Sc2Rh5Sb (space group Pbam, orthorhombic)
functional: DFT-r2SCAN
modulus of rigidity (G): 88 GPa
Young modulus: 228 GPa

BiCoC3O3 (space group I41/amd)
functional: r²SCAN+rVV10
modulus of rigidity (G): 4 GPa
Young modulus: 12 GPa

MgZn2S3 (space group Fdd2, orthorhombic)
functional: r²SCAN+rVV10
modulus of rigidity (G): 29 GPa
Young modulus: 76 GPa

CdAlAsS (space group R3m, rhombohedral)
functional: DFT-r2SCAN
modulus of rigidity (G): 30 GPa
Young modulus: 78 GPa

Nb3Ga (space group P42/n, tetragonal)
functional: r²SCAN+rVV10
modulus of rigidity (G): 54 GPa
Young modulus: 147 GPa

Cu2SnBr6 (space group R-3, rhombohedral)
functional: r²SCAN+rVV10
modulus of rigidity (G): 11 GPa
Young modulus: 27 GPa

YMgCu10 (space group Pmmm, orthorhombic)
functional: DFT-r2SCAN
modulus of rigidity (G): 50 GPa
Young modulus: 131 GPa

Mn2GaAl (space group Pmmm)
functional: DFT-r2SCAN
modulus of rigidity (G): 75 GPa
Young modulus: 180 GPa

Y7CuI12 (space group R-3, rhombohedral)
functional: r²SCAN+rVV10
modulus of rigidity (G): 17 GPa
Young modulus: 42 GPa

Li4Sr3Si2N6 (space group C2/m, monoclinic)
functional: DFT-r2SCAN
modulus of rigidity (G): 67 GPa
Young modulus: 164 GPa

CaZrPd2 (space group P4/mmm)
functional: DFT-r2SCAN
modulus of rigidity (G): 33 GPa
Young modulus: 87 GPa

HfCrAl6 (space group P4/mmm, tetragonal)
functional: DFT-r2SCAN
modulus of rigidity (G): 90 GPa
Young modulus: 211 GPa

ScHf5N3 (space group C2/m, monoclinic)
functional: DFT-r2SCAN
modulus of rigidity (G): 95 GPa
Young modulus: 244 GPa

BaAg5 (space group P6/mmm)
functional: DFT-r2SCAN
modulus of rigidity (G): 16 GPa
Young modulus: 44 GPa

ZnBe2Te3 (space group Imm2)
functional: r²SCAN+rVV10
modulus of rigidity (G): 36 GPa
Young modulus: 89 GPa

LaY3O6 (space group Ia-3, cubic)
functional: DFT-PBEsol
modulus of rigidity (G): 58 GPa
Young modulus: 153 GPa

Ti5Pd (space group P4/mmm)
functional: r²SCAN+rVV10
modulus of rigidity (G): 32 GPa
Young modulus: 88 GPa

sodium magnesium fluoride (space group Cmcm, orthorhombic)
functional: r²SCAN+rVV10
modulus of rigidity (G): 41 GPa
Young modulus: 104 GPa
experimental value: NaMgF3 (Pnma): shear modulus = 46.7 GPa (single crystal, Brillouin spectroscopy)

Na2HfSi2O7 (space group P-1, triclinic)
functional: r²SCAN+rVV10
modulus of rigidity (G): 50 GPa
Young modulus: 123 GPa

Na7Sr8Mn8AgH48 (space group Cm)
functional: DFT-r2SCAN
modulus of rigidity (G): 23 GPa
Young modulus: 56 GPa

Sr3Co2O6 (space group R-3c, rhombohedral)
functional: DFT-r2SCAN
modulus of rigidity (G): 55 GPa
Young modulus: 145 GPa

NaLiZnP2O7 (space group P21/c, monoclinic)
functional: DFT-r2SCAN
modulus of rigidity (G): 27 GPa
Young modulus: 69 GPa

hexagonal elpasolite Cs2NaAlF6 (space group R-3m)
functional: DFT-r2SCAN
modulus of rigidity (G): 21 GPa
Young modulus: 54 GPa

PrAu9Zn3 (space group C2/m)
functional: DFT-r2SCAN
modulus of rigidity (G): 21 GPa
Young modulus: 59 GPa

zirconium monoboride (space group Cmcm, orthorhombic)
functional: DFT-r2SCAN
modulus of rigidity (G): 130 GPa
Young modulus: 313 GPa

NbPt2Cu (space group Pmmn, orthorhombic)
functional: DFT-r2SCAN
modulus of rigidity (G): 87 GPa
Young modulus: 233 GPa

Fe2TiO5 (space group Cmcm)
functional: r²SCAN+U+rVV10
modulus of rigidity (G): 73 GPa
Young modulus: 193 GPa

LiScZn17 (space group R3m, rhombohedral)
functional: r²SCAN+rVV10
modulus of rigidity (G): 46 GPa
Young modulus: 118 GPa

BaZn2 (space group Imma)
functional: r²SCAN+rVV10
modulus of rigidity (G): 10 GPa
Young modulus: 28 GPa

La6As5Te (space group C2/m, monoclinic)
functional: r²SCAN+rVV10
modulus of rigidity (G): 42 GPa
Young modulus: 106 GPa

Ra4HfO6 (space group R-3c, rhombohedral)
functional: DFT-r2SCAN
modulus of rigidity (G): 35 GPa
Young modulus: 91 GPa

ZrOTe (space group P4/nmm, tetragonal)
functional: DFT-r2SCAN
modulus of rigidity (G): 28 GPa
Young modulus: 70 GPa